Relaxed structures from a DFT study of Rh on Ga's site in Ga2O3 (R-3c)

They can include metastable forms and reference structures, such as a clean host or a free molecule. Learned potentials proposed many of the starting structures, and made any amorphous part.

A periodic cell (Ga75O114Rh, charge +2, atomic moments summing to 1.9 μB), relaxed in r2SCAN with forces of up to 0.14 eV/Å left:
190
Lattice="7.4783 10.0743 4.4812 12.4638 -1.4392 -4.4812 -4.9855 11.5135 -4.4812" pbc="T T T"
O 8.251 8.566 -7.817
O 5.828 10.151 -7.846
O 8.403 11.502 -7.844
Rh 7.475 10.073 -6.894
Ga 7.476 7.117 -6.433
Ga 10.043 11.546 -6.437
Ga 4.928 11.566 -6.421
O 9.21 4.463 -5.614
O 6.491 5.735 -5.601
O 11.478 5.767 -5.608
O 4.24 7.069 -5.61
O 9.209 7.089 -5.624
O 6.747 8.737 -5.603
O 1.755 8.768 -5.608
O 11.702 8.771 -5.608
O 4.037 10.076 -5.627
O 8.986 10.11 -5.603
O 1.757 11.383 -5.613
O 6.695 11.384 -5.587
O 11.731 11.387 -5.599
O 4.215 13.107 -5.596
O 9.207 13.062 -5.627
O 6.496 14.389 -5.61
O 11.476 14.38 -5.613
O 9.212 15.689 -5.608
Ga 7.48 4.303 -4.771
Ga 12.462 4.328 -4.786
Ga 0.015 8.634 -4.786
Ga 4.955 8.633 -4.755
Ga 9.99 8.608 -4.753
Ga 2.481 12.963 -4.769
Ga 7.496 12.988 -4.761
Ga 12.477 12.959 -4.771
Ga 9.964 17.26 -4.787
Ga 12.435 1.467 -4.21
Ga 9.972 5.746 -4.191
Ga 4.984 5.752 -4.183
Ga -2.453 10.091 -4.227
Ga 2.486 10.084 -4.189
Ga 12.471 10.074 -4.184
Ga 4.985 14.401 -4.182
Ga 9.986 14.397 -4.19
Ga 12.456 18.656 -4.23
Ga 7.471 10.084 -4.037
O 8.489 -0.022 -3.378
O 10.712 1.285 -3.354
O 8.236 3.002 -3.364
O 13.212 3.007 -3.368
O 5.97 4.319 -3.361
O 10.952 4.312 -3.37
O 3.25 5.633 -3.363
O 8.237 5.625 -3.369
O 13.216 5.625 -3.365
O 0.755 7.334 -3.366
O 5.749 7.337 -3.378
O 10.722 7.321 -3.363
O -1.514 8.65 -3.371
O 3.473 8.645 -3.365
O 8.458 8.627 -3.37
O 13.443 8.634 -3.362
O 0.753 9.949 -3.369
O 10.715 9.947 -3.38
O 5.725 9.951 -3.36
O 3.248 11.645 -3.367
O 13.22 11.644 -3.36
O -1.744 11.662 -3.354
O 8.25 11.656 -3.364
O 5.974 12.946 -3.376
O 0.977 12.958 -3.364
O 10.957 12.956 -3.368
O -1.756 14.258 -3.378
O 3.251 14.262 -3.36
O 8.245 14.262 -3.366
O 13.228 14.264 -3.364
O 5.75 15.962 -3.362
O 10.736 15.965 -3.37
O 15.721 15.982 -3.38
O 8.47 17.271 -3.365
O 13.469 17.265 -3.364
O 10.746 18.577 -3.369
Ga 4.99 2.881 -2.543
Ga 9.967 2.893 -2.534
Ga 14.947 2.89 -2.55
Ga -2.475 7.201 -2.549
Ga 2.49 7.199 -2.536
Ga 7.479 7.179 -2.527
Ga 12.466 7.194 -2.536
Ga 0.015 11.512 -2.536
Ga 4.972 11.529 -2.522
Ga 9.991 11.523 -2.524
Ga 14.954 11.515 -2.543
Ga 2.495 15.828 -2.545
Ga 7.486 15.836 -2.536
Ga 12.458 15.819 -2.535
Ga 9.972 20.135 -2.547
Ga 5.004 -0.002 -1.963
Ga 12.458 4.322 -1.953
Ga 0.006 8.642 -1.952
Ga 17.447 12.97 -1.964
Ga -0.011 17.256 -1.968
Ga 9.976 17.263 -1.951
Ga 2.492 4.321 -1.949
Ga 7.48 4.316 -1.945
Ga 4.982 8.632 -1.929
Ga 9.981 8.635 -1.931
Ga 14.958 8.631 -1.949
Ga 2.491 12.955 -1.944
Ga 7.479 12.962 -1.931
Ga 12.469 12.954 -1.944
Ga 4.992 17.271 -1.949
O 4.249 1.565 -1.13
O 1.504 2.872 -1.111
O 6.497 2.883 -1.123
O -0.763 4.19 -1.125
O 4.224 4.183 -1.122
O 9.217 4.193 -1.122
O 1.733 5.887 -1.125
O 6.721 5.887 -1.126
O 11.709 5.888 -1.123
O 16.693 5.878 -1.134
O 4.003 7.195 -1.124
O 8.991 7.198 -1.122
O 13.982 7.193 -1.123
O 1.738 8.509 -1.123
O 6.726 8.51 -1.128
O 11.715 8.506 -1.125
O 16.714 8.5 -1.109
O 4.232 10.206 -1.118
O 9.214 10.205 -1.128
O 14.214 10.2 -1.118
O 1.515 11.512 -1.122
O 6.502 11.512 -1.126
O 11.488 11.512 -1.125
O 16.464 11.536 -1.131
O 4.232 12.826 -1.123
O 9.217 12.823 -1.12
O 14.202 12.819 -1.123
O 1.742 14.521 -1.123
O 6.724 14.527 -1.124
O 11.707 14.521 -1.123
O 4.005 15.84 -1.121
O 8.995 15.831 -1.123
O 1.723 17.12 -1.134
O 6.727 17.146 -1.125
O 4.227 18.852 -1.111
O 6.508 20.153 -1.13
Ga 2.524 1.445 -0.337
Ga 4.982 5.753 -0.307
Ga 9.974 5.759 -0.295
Ga 2.494 10.075 -0.294
Ga 7.481 10.075 -0.292
Ga 12.473 10.074 -0.304
Ga 17.428 10.106 -0.347
Ga 4.987 14.398 -0.304
Ga 9.974 14.393 -0.294
Ga 2.484 18.664 -0.346
Ga 4.989 2.885 0.286
Ga 2.486 7.198 0.29
Ga 7.481 7.193 0.291
Ga 12.469 7.192 0.292
Ga 4.984 11.516 0.295
Ga 9.977 11.517 0.294
Ga 14.955 11.511 0.29
Ga 2.499 15.821 0.288
Ga 7.485 15.837 0.291
O 5.74 4.448 1.113
O 3.471 5.758 1.111
O 8.462 5.76 1.124
O 5.745 7.066 1.115
O 10.731 7.066 1.119
O 3.248 8.766 1.12
O 8.236 8.765 1.121
O 13.227 8.762 1.113
O 5.969 10.075 1.125
O 10.958 10.077 1.113
O 3.253 11.382 1.127
O 8.237 11.385 1.123
O 13.227 11.382 1.116
O 5.743 13.084 1.117
O 10.727 13.083 1.124
O 3.478 14.394 1.115
O 8.462 14.395 1.12
O 5.746 15.706 1.112
Ga 4.985 8.631 1.921
Ga 9.979 8.639 1.922
Ga 7.479 12.958 1.929
Ga 7.484 10.075 2.528
O 6.518 8.626 3.373
O 9.22 9.955 3.364
O 6.715 11.634 3.371

A periodic cell (Ga75O114Rh, charge +1, atomic moments summing to 1 μB), relaxed in r2SCAN with forces of up to 0.26 eV/Å left:
190
Lattice="7.4783 10.0743 4.4812 12.4638 -1.4392 -4.4812 -4.9855 11.5135 -4.4812" pbc="T T T"
O 8.252 8.504 -7.851
O 8.441 11.514 -7.852
O 5.753 10.168 -7.838
Rh 7.467 10.076 -6.897
Ga 7.489 7.149 -6.449
Ga 4.945 11.544 -6.433
Ga 10.015 11.537 -6.439
O 9.216 4.451 -5.606
O 6.499 5.748 -5.603
O 11.484 5.759 -5.605
O 4.234 7.068 -5.605
O 9.215 7.069 -5.609
O 6.736 8.742 -5.596
O 1.745 8.766 -5.605
O 11.708 8.765 -5.605
O 4.019 10.075 -5.614
O 9.001 10.089 -5.594
O 1.746 11.382 -5.607
O 6.694 11.396 -5.581
O 11.721 11.386 -5.6
O 4.219 13.095 -5.6
O 9.212 13.073 -5.612
O 6.498 14.393 -5.606
O 11.481 14.387 -5.606
O 9.214 15.695 -5.605
Ga 7.481 4.31 -4.775
Ga 12.464 4.321 -4.781
Ga 0.007 8.634 -4.781
Ga 4.96 8.636 -4.762
Ga 9.986 8.609 -4.765
Ga 2.485 12.958 -4.772
Ga 7.493 12.981 -4.764
Ga 12.472 12.957 -4.773
Ga 9.968 17.265 -4.781
Ga 12.445 1.453 -4.198
Ga 9.971 5.748 -4.19
Ga 4.988 5.756 -4.187
Ga -2.473 10.08 -4.2
Ga 2.488 10.08 -4.188
Ga 12.466 10.073 -4.186
Ga 4.986 14.395 -4.185
Ga 9.981 14.395 -4.188
Ga 12.461 18.677 -4.208
Ga 7.476 10.081 -4.075
O 8.469 -0.011 -3.369
O 10.718 1.299 -3.357
O 8.235 3.004 -3.363
O 13.216 3.008 -3.364
O 5.968 4.319 -3.362
O 10.953 4.314 -3.365
O 3.253 5.63 -3.361
O 8.236 5.624 -3.364
O 13.219 5.626 -3.361
O 0.761 7.328 -3.363
O 5.748 7.335 -3.374
O 10.724 7.322 -3.361
O -1.505 8.638 -3.365
O 3.474 8.641 -3.362
O 8.459 8.628 -3.365
O 13.443 8.634 -3.361
O 0.756 9.947 -3.364
O 5.731 9.949 -3.359
O 10.718 9.945 -3.373
O 3.248 11.645 -3.364
O 13.22 11.642 -3.361
O -1.74 11.653 -3.355
O 8.246 11.652 -3.359
O 5.972 12.948 -3.369
O 0.979 12.955 -3.363
O 10.956 12.955 -3.363
O -1.748 14.263 -3.368
O 3.25 14.262 -3.361
O 8.242 14.262 -3.362
O 13.226 14.262 -3.363
O 5.747 15.96 -3.362
O 10.733 15.962 -3.364
O 15.725 15.962 -3.372
O 8.464 17.269 -3.362
O 13.456 17.263 -3.362
O 10.732 18.575 -3.366
Ga 4.988 2.881 -2.538
Ga 9.969 2.887 -2.535
Ga 14.952 2.887 -2.542
Ga -2.478 7.195 -2.543
Ga 2.494 7.196 -2.534
Ga 7.479 7.183 -2.529
Ga 12.465 7.195 -2.534
Ga 0.008 11.513 -2.535
Ga 4.976 11.524 -2.526
Ga 9.986 11.519 -2.526
Ga 14.955 11.513 -2.538
Ga 2.496 15.83 -2.539
Ga 7.483 15.832 -2.534
Ga 12.464 15.825 -2.535
Ga 9.969 20.138 -2.543
Ga 4.993 -0.001 -1.951
Ga 17.449 12.96 -1.954
Ga -0.002 17.263 -1.954
Ga 2.494 4.318 -1.946
Ga 7.479 4.316 -1.947
Ga 12.461 4.321 -1.95
Ga 0.007 8.636 -1.95
Ga 4.984 8.633 -1.934
Ga 9.977 8.635 -1.936
Ga 14.956 8.634 -1.946
Ga 2.492 12.954 -1.946
Ga 7.48 12.956 -1.935
Ga 12.468 12.954 -1.946
Ga 4.99 17.267 -1.948
Ga 9.973 17.265 -1.95
O 4.237 1.567 -1.124
O 1.507 2.873 -1.116
O 6.496 2.881 -1.121
O -0.758 4.187 -1.121
O 4.227 4.185 -1.119
O 9.217 4.19 -1.122
O 1.738 5.885 -1.121
O 6.721 5.887 -1.124
O 11.708 5.888 -1.121
O 16.692 5.881 -1.127
O 4.006 7.195 -1.121
O 8.991 7.197 -1.121
O 13.979 7.194 -1.121
O 1.74 8.506 -1.121
O 6.724 8.508 -1.124
O 11.711 8.505 -1.121
O 16.701 8.503 -1.113
O 4.231 10.205 -1.118
O 9.214 10.203 -1.124
O 14.206 10.202 -1.117
O 1.514 11.512 -1.121
O 6.501 11.511 -1.124
O 11.486 11.512 -1.122
O 16.465 11.524 -1.125
O 4.231 12.824 -1.121
O 9.218 12.822 -1.118
O 14.201 12.82 -1.121
O 1.741 14.522 -1.121
O 6.725 14.522 -1.121
O 11.71 14.522 -1.122
O 4.007 15.832 -1.121
O 8.994 15.829 -1.121
O 1.735 17.134 -1.126
O 6.727 17.141 -1.122
O 4.233 18.841 -1.122
O 6.503 20.151 -1.122
Ga 2.505 1.437 -0.317
Ga 4.985 5.754 -0.298
Ga 9.972 5.758 -0.294
Ga 2.494 10.074 -0.292
Ga 7.48 10.074 -0.289
Ga 12.468 10.073 -0.296
Ga 17.436 10.092 -0.321
Ga 4.988 14.394 -0.298
Ga 9.975 14.392 -0.292
Ga 2.494 18.695 -0.319
Ga 4.985 2.881 0.292
Ga 2.49 7.197 0.295
Ga 7.479 7.193 0.295
Ga 12.466 7.192 0.295
Ga 4.985 11.515 0.296
Ga 9.974 11.514 0.297
Ga 14.953 11.513 0.293
Ga 2.498 15.826 0.291
Ga 7.485 15.834 0.294
O 5.741 4.447 1.118
O 3.473 5.758 1.117
O 8.461 5.758 1.12
O 5.743 7.065 1.117
O 10.729 7.066 1.12
O 3.25 8.765 1.123
O 8.234 8.764 1.121
O 13.221 8.762 1.118
O 5.967 10.075 1.122
O 10.954 10.074 1.119
O 3.252 11.382 1.125
O 8.236 11.382 1.125
O 13.222 11.382 1.121
O 5.744 13.081 1.12
O 10.727 13.082 1.123
O 3.477 14.39 1.118
O 8.462 14.392 1.122
O 5.748 15.7 1.117
Ga 4.989 8.633 1.936
Ga 9.973 8.636 1.939
Ga 7.479 12.952 1.94
Ga 7.478 10.072 2.536
O 6.501 8.629 3.362
O 9.216 9.946 3.362
O 6.716 11.636 3.369

A periodic cell (Ga75O114Rh, charge +3, atomic moments summing to 2.8 μB), relaxed in r2SCAN:
190
Lattice="7.4783 10.0743 4.4812 12.4638 -1.4392 -4.4812 -4.9855 11.5135 -4.4812" pbc="T T T"
O 8.246 8.623 -7.811
O 5.842 10.136 -7.814
O 8.352 11.465 -7.813
Rh 7.479 10.076 -6.879
Ga 7.464 7.097 -6.417
Ga 4.907 11.58 -6.415
Ga 10.068 11.552 -6.416
O 9.205 4.475 -5.612
O 6.484 5.728 -5.591
O 11.47 5.776 -5.605
O 4.243 7.07 -5.608
O 9.199 7.106 -5.633
O 6.76 8.744 -5.598
O 1.761 8.77 -5.604
O 11.7 8.776 -5.608
O 4.05 10.071 -5.635
O 8.993 10.119 -5.599
O 1.767 11.381 -5.612
O 6.687 11.364 -5.596
O 11.743 11.387 -5.591
O 9.191 13.048 -5.634
O 4.212 13.112 -5.591
O 6.494 14.381 -5.607
O 11.467 14.371 -5.612
O 9.207 15.681 -5.605
Ga 7.478 4.3 -4.762
Ga 12.458 4.338 -4.785
Ga 0.021 8.632 -4.785
Ga 2.478 12.965 -4.761
Ga 12.482 12.963 -4.761
Ga 9.958 17.256 -4.785
Ga 4.95 8.63 -4.743
Ga 9.996 8.608 -4.743
Ga 7.493 12.991 -4.743
Ga 12.417 1.484 -4.234
Ga 9.969 5.744 -4.182
Ga 4.98 5.75 -4.176
Ga -2.43 10.094 -4.234
Ga 2.483 10.085 -4.182
Ga 12.475 10.074 -4.175
Ga 4.983 14.404 -4.175
Ga 9.986 14.398 -4.183
Ga 12.449 18.647 -4.235
Ga 7.478 10.077 -3.999
O 8.495 -0.022 -3.377
O 10.713 1.278 -3.35
O 8.236 3.001 -3.36
O 13.205 2.994 -3.368
O 5.97 4.321 -3.354
O 10.951 4.309 -3.369
O 3.247 5.634 -3.358
O 8.236 5.627 -3.367
O 13.215 5.619 -3.361
O 0.752 7.337 -3.361
O 5.749 7.34 -3.377
O 10.72 7.32 -3.361
O 3.473 8.648 -3.361
O 8.462 8.62 -3.364
O 13.442 8.631 -3.358
O -1.516 8.658 -3.368
O 10.714 9.946 -3.377
O 0.749 9.952 -3.369
O 5.726 9.954 -3.362
O 3.249 11.645 -3.366
O 13.218 11.646 -3.353
O -1.756 11.674 -3.351
O 8.25 11.655 -3.362
O 5.975 12.943 -3.377
O 0.974 12.958 -3.36
O 10.954 12.955 -3.366
O -1.773 14.246 -3.377
O 3.25 14.261 -3.353
O 8.246 14.26 -3.361
O 13.228 14.269 -3.36
O 5.749 15.962 -3.358
O 10.738 15.966 -3.369
O 15.717 16.004 -3.378
O 8.471 17.271 -3.361
O 13.481 17.275 -3.352
O 10.749 18.576 -3.368
Ga 4.991 2.884 -2.539
Ga 9.965 2.897 -2.529
Ga 14.939 2.89 -2.548
Ga -2.473 7.209 -2.547
Ga 2.487 7.2 -2.533
Ga 7.475 7.176 -2.518
Ga 12.466 7.191 -2.532
Ga 0.019 11.513 -2.529
Ga 4.97 11.53 -2.517
Ga 9.993 11.523 -2.518
Ga 14.952 11.517 -2.54
Ga 2.495 15.827 -2.539
Ga 7.485 15.837 -2.533
Ga 12.454 15.819 -2.529
Ga 9.973 20.129 -2.548
Ga 5.014 -0.005 -1.965
Ga 17.442 12.981 -1.965
Ga -0.018 17.251 -1.965
Ga 2.489 4.323 -1.945
Ga 7.479 4.316 -1.937
Ga 12.453 4.32 -1.947
Ga 0.007 8.646 -1.947
Ga 4.98 8.631 -1.922
Ga 9.981 8.633 -1.922
Ga 14.956 8.63 -1.945
Ga 2.491 12.957 -1.936
Ga 7.478 12.963 -1.922
Ga 12.468 12.955 -1.936
Ga 4.992 17.274 -1.945
Ga 9.977 17.262 -1.947
O 4.265 1.563 -1.129
O 1.494 2.863 -1.097
O 6.496 2.884 -1.117
O -0.765 4.194 -1.129
O 4.218 4.179 -1.112
O 9.217 4.195 -1.118
O 1.729 5.886 -1.121
O 6.72 5.889 -1.119
O 11.707 5.887 -1.119
O 16.694 5.877 -1.129
O 4.001 7.194 -1.12
O 8.989 7.2 -1.115
O 13.982 7.191 -1.121
O 1.738 8.508 -1.119
O 6.725 8.511 -1.124
O 11.714 8.505 -1.12
O 16.718 8.499 -1.097
O 4.234 10.207 -1.114
O 9.212 10.204 -1.124
O 14.217 10.2 -1.112
O 1.517 11.511 -1.118
O 6.502 11.512 -1.123
O 11.486 11.511 -1.119
O 16.459 11.548 -1.129
O 4.233 12.828 -1.119
O 9.216 12.821 -1.115
O 14.199 12.82 -1.117
O 1.743 14.524 -1.117
O 6.723 14.528 -1.12
O 11.704 14.521 -1.118
O 4.003 15.848 -1.112
O 8.993 15.831 -1.12
O 1.715 17.117 -1.129
O 6.727 17.15 -1.121
O 4.226 18.865 -1.097
O 6.508 20.156 -1.128
Ga 2.552 1.456 -0.357
Ga 17.407 10.118 -0.357
Ga 2.478 18.654 -0.357
Ga 4.98 5.752 -0.303
Ga 9.972 5.759 -0.291
Ga 2.494 10.075 -0.291
Ga 7.479 10.076 -0.289
Ga 12.473 10.073 -0.303
Ga 4.985 14.402 -0.303
Ga 9.972 14.393 -0.291
Ga 4.992 2.89 0.294
Ga 2.486 7.197 0.294
Ga 7.48 7.193 0.297
Ga 12.469 7.191 0.294
Ga 4.982 11.517 0.298
Ga 9.975 11.517 0.298
Ga 14.947 11.515 0.294
Ga 2.499 15.824 0.294
Ga 7.484 15.839 0.294
O 5.737 4.449 1.12
O 3.467 5.755 1.116
O 8.461 5.764 1.134
O 5.745 7.066 1.124
O 10.73 7.066 1.125
O 3.247 8.766 1.125
O 8.236 8.768 1.133
O 13.227 8.761 1.116
O 5.968 10.075 1.133
O 10.954 10.079 1.124
O 3.254 11.382 1.135
O 8.234 11.385 1.133
O 13.224 11.381 1.12
O 5.739 13.083 1.124
O 10.723 13.082 1.135
O 3.477 14.399 1.12
O 8.461 14.396 1.125
O 5.744 15.711 1.116
Ga 4.982 8.629 1.918
Ga 9.982 8.637 1.919
Ga 7.475 12.963 1.918
Ga 7.479 10.076 2.527
O 6.523 8.63 3.389
O 9.209 9.97 3.39
O 6.705 11.627 3.39

A periodic cell (Ga31O48Rh, charge +3, net moment 3 μB), relaxed in HSE06 with forces of up to 0.23 eV/Å left:
80
Lattice="-4.9855 -8.6352 0 -9.971 0 0 -4.9855 -2.8784 -8.9624" pbc="T T T"
Ga -14.954 -8.635 -8.669
Ga -10.028 -8.592 -8.719
Ga -7.487 -4.393 -8.721
Ga -12.396 -4.29 -8.715
O -13.939 -10.087 -7.858
O -16.715 -8.785 -7.858
O -9.232 -7.081 -7.856
O -14.204 -7.032 -7.859
O -11.482 -5.736 -7.856
O -9.19 -4.456 -7.855
O -9.119 -10.145 -7.791
O -11.728 -8.789 -7.839
O -6.462 -5.766 -7.841
O -14.189 -4.306 -7.783
O -6.586 -2.828 -7.792
O -11.715 -2.715 -7.839
Ga -12.45 -7.166 -7.028
Ga -7.508 -7.202 -7.029
Ga -9.946 -2.904 -7.031
Rh -4.98 -2.879 -6.88
Ga -17.334 -10.045 -6.405
Ga -12.542 -9.992 -6.401
Ga -14.981 -5.869 -6.404
Ga -9.969 -5.759 -6.423
O -15.651 -10.211 -5.597
O -10.761 -10.238 -5.603
O -13.245 -8.457 -5.596
O -8.253 -8.546 -5.643
O -15.965 -7.245 -5.597
O -10.958 -7.199 -5.613
O -13.237 -5.856 -5.639
O -8.225 -5.897 -5.615
O -10.722 -4.181 -5.615
O -5.694 -4.205 -5.609
O -8.412 -2.88 -5.645
O -13.449 -2.834 -5.611
Ga -9.952 -8.603 -4.768
Ga -12.441 -4.35 -4.766
Ga -7.512 -4.323 -4.767
Ga -14.955 -8.636 -4.732
Ga -12.461 -7.206 -4.18
Ga -7.468 -7.191 -4.181
Ga -9.978 -2.875 -4.181
Ga -4.986 -2.878 -4.006
O -11.47 -8.65 -3.385
O -9.197 -7.331 -3.369
O -11.719 -5.638 -3.366
O -6.716 -5.611 -3.387
O -8.992 -4.302 -3.37
O -4.001 -4.335 -3.362
O -11.721 -3.013 -3.385
O -6.736 -3.003 -3.359
O -4.212 -1.301 -3.359
O -6.496 -8.636 -3.349
O -14.197 -7.325 -3.346
O -9.214 -1.309 -3.348
Ga -9.969 -5.758 -2.571
Ga -4.999 -5.773 -2.553
Ga -2.469 -1.447 -2.554
Ga -7.484 -1.421 -2.549
Ga -14.956 -8.636 -1.928
Ga -9.94 -8.642 -1.946
Ga -12.48 -4.344 -1.946
Ga -7.489 -4.29 -1.947
O -8.198 -8.772 -1.089
O -13.219 -8.737 -1.088
O -10.677 -7.075 -1.137
O -5.768 -7.083 -1.09
O -13.464 -5.787 -1.09
O -8.477 -5.713 -1.137
O -10.753 -4.489 -1.137
O -5.75 -4.443 -1.143
O -3.251 -2.766 -1.142
O -8.247 -2.717 -1.09
O -10.927 -1.456 -1.091
O -5.954 -1.436 -1.139
Ga -12.384 -7.183 -0.369
Ga -7.529 -7.138 -0.369
Ga -9.996 -2.952 -0.369
Ga -4.985 -2.881 -0.3

A periodic cell (Ga31O48Rh, charge +2, net moment 2 μB), relaxed in HSE06 with forces of up to 0.28 eV/Å left:
80
Lattice="-4.9855 -8.6352 0 -9.971 0 0 -4.9855 -2.8784 -8.9624" pbc="T T T"
Ga -14.963 -8.646 -8.669
Ga -9.983 -8.636 -8.669
Ga -7.489 -4.393 -8.727
Ga -12.43 -4.298 -8.694
O -13.929 -10.089 -7.855
O -16.7 -8.762 -7.852
O -14.199 -7.053 -7.86
O -6.474 -5.765 -7.856
O -11.477 -5.744 -7.855
O -9.186 -4.449 -7.853
O -9.013 -10.105 -7.844
O -11.722 -8.793 -7.84
O -9.222 -7.071 -7.849
O -14.16 -4.381 -7.781
O -6.565 -2.83 -7.803
O -11.697 -2.733 -7.841
Ga -12.446 -7.172 -7.032
Ga -7.494 -7.194 -7.023
Ga -9.952 -2.896 -7.035
Rh -4.994 -2.904 -6.88
Ga -17.383 -10.041 -6.441
Ga -12.523 -9.993 -6.39
Ga -14.955 -5.838 -6.43
Ga -9.967 -5.756 -6.426
O -15.681 -10.206 -5.608
O -10.752 -10.201 -5.593
O -13.246 -8.465 -5.593
O -8.235 -8.519 -5.614
O -15.949 -7.216 -5.597
O -10.953 -7.195 -5.614
O -13.22 -5.873 -5.622
O -8.229 -5.886 -5.61
O -10.724 -4.183 -5.615
O -5.706 -4.224 -5.602
O -8.417 -2.875 -5.639
O -13.463 -2.841 -5.606
Ga -9.952 -8.6 -4.775
Ga -12.448 -4.346 -4.772
Ga -7.509 -4.32 -4.764
Ga -14.967 -8.634 -4.746
Ga -12.468 -7.203 -4.181
Ga -7.47 -7.19 -4.186
Ga -9.982 -2.872 -4.193
Ga -4.989 -2.866 -4.027
O -11.472 -8.642 -3.384
O -6.498 -8.632 -3.352
O -9.202 -7.324 -3.359
O -11.718 -5.632 -3.369
O -6.722 -5.612 -3.376
O -8.996 -4.303 -3.373
O -4.01 -4.327 -3.364
O -11.722 -3.011 -3.388
O -6.737 -2.999 -3.354
O -9.22 -1.312 -3.364
O -4.215 -1.295 -3.35
O -14.202 -7.323 -3.348
Ga -9.977 -5.755 -2.563
Ga -2.471 -1.443 -2.559
Ga -4.999 -5.771 -2.538
Ga -7.49 -1.413 -2.546
Ga -14.956 -8.639 -1.928
Ga -9.957 -8.637 -1.934
Ga -12.48 -4.341 -1.945
Ga -7.484 -4.294 -1.94
O -13.212 -8.766 -1.127
O -8.203 -8.765 -1.089
O -10.713 -7.075 -1.123
O -5.766 -7.087 -1.1
O -13.459 -5.774 -1.111
O -8.482 -5.721 -1.137
O -10.748 -4.476 -1.141
O -5.752 -4.46 -1.123
O -3.259 -2.763 -1.145
O -8.248 -2.736 -1.101
O -10.937 -1.459 -1.108
O -5.956 -1.443 -1.13
Ga -7.519 -7.133 -0.368
Ga -9.987 -2.939 -0.354
Ga -12.45 -7.2 -0.326
Ga -4.994 -2.892 -0.295

A periodic cell (Ga31O48Rh, charge +1, net moment 1 μB), relaxed in HSE06 with forces of up to 0.21 eV/Å left:
80
Lattice="-4.9855 -8.6352 0 -9.971 0 0 -4.9855 -2.8784 -8.9624" pbc="T T T"
Ga -14.954 -8.638 -8.674
Ga -9.981 -8.628 -8.673
Ga -12.445 -4.309 -8.677
Ga -7.477 -4.346 -8.678
O -13.962 -10.083 -7.851
O -9.003 -10.078 -7.851
O -16.694 -8.761 -7.852
O -14.194 -7.062 -7.853
O -11.711 -8.774 -7.839
O -9.217 -7.067 -7.846
O -11.48 -5.753 -7.849
O -6.484 -5.764 -7.844
O -14.184 -4.428 -7.839
O -9.206 -4.449 -7.845
O -6.684 -2.784 -7.836
O -11.705 -2.739 -7.843
Ga -12.452 -7.188 -7.024
Ga -7.485 -7.193 -7.023
Ga -9.966 -2.89 -7.026
Rh -4.986 -2.883 -6.891
Ga -17.408 -10.048 -6.445
Ga -12.501 -10.042 -6.431
Ga -14.952 -5.806 -6.44
Ga -9.969 -5.758 -6.43
O -15.699 -10.206 -5.606
O -10.743 -10.202 -5.597
O -13.229 -8.494 -5.601
O -8.233 -8.515 -5.611
O -15.94 -7.208 -5.602
O -10.95 -7.196 -5.605
O -13.221 -5.885 -5.612
O -8.231 -5.888 -5.606
O -10.729 -4.189 -5.608
O -5.728 -4.208 -5.6
O -13.445 -2.865 -5.611
O -8.445 -2.876 -5.617
Ga -14.957 -8.636 -4.764
Ga -9.953 -8.61 -4.773
Ga -12.451 -4.345 -4.771
Ga -7.506 -4.318 -4.771
Ga -12.462 -7.205 -4.185
Ga -7.468 -7.192 -4.186
Ga -9.979 -2.875 -4.188
Ga -4.991 -2.877 -4.069
O -11.472 -8.645 -3.376
O -6.497 -8.634 -3.36
O -14.196 -7.325 -3.359
O -9.204 -7.325 -3.362
O -11.711 -5.633 -3.363
O -6.717 -5.614 -3.375
O -8.994 -4.311 -3.366
O -4.005 -4.326 -3.364
O -11.72 -3.01 -3.379
O -6.732 -3.004 -3.359
O -9.216 -1.311 -3.363
O -4.217 -1.306 -3.36
Ga -9.97 -5.758 -2.548
Ga -4.989 -5.769 -2.535
Ga -7.486 -1.428 -2.536
Ga -2.477 -1.44 -2.537
Ga -14.955 -8.637 -1.939
Ga -9.962 -8.635 -1.938
Ga -12.464 -4.327 -1.94
Ga -7.481 -4.313 -1.939
O -13.215 -8.765 -1.126
O -8.222 -8.767 -1.11
O -10.72 -7.071 -1.126
O -5.748 -7.072 -1.12
O -13.447 -5.764 -1.117
O -8.461 -5.751 -1.128
O -10.728 -4.457 -1.13
O -5.742 -4.449 -1.126
O -3.25 -2.757 -1.128
O -8.236 -2.745 -1.116
O -10.947 -1.448 -1.123
O -5.959 -1.441 -1.127
Ga -12.453 -7.2 -0.319
Ga -7.483 -7.181 -0.321
Ga -9.974 -2.893 -0.32
Ga -4.984 -2.882 -0.295
